formula  space group  case  method  average volume per atom [Å^3/atom]  measured
Ga3AlAsSb3  Pmm2  -1.2% biaxial strain in the (100) plane  GGA-PBEsol  26.6  -
Rb1 S1 Tl1  P3m1  -  r2SCAN meta-GGA  34.5  -
ZrSi  P21/m  -  r2SCAN meta-GGA  17.6  ZrSi (Cmcm): volume 17.49 Å³/atom (diffraction)
Hf1 N3 Nb1 Ti1  P312  -  HISS  10.8  -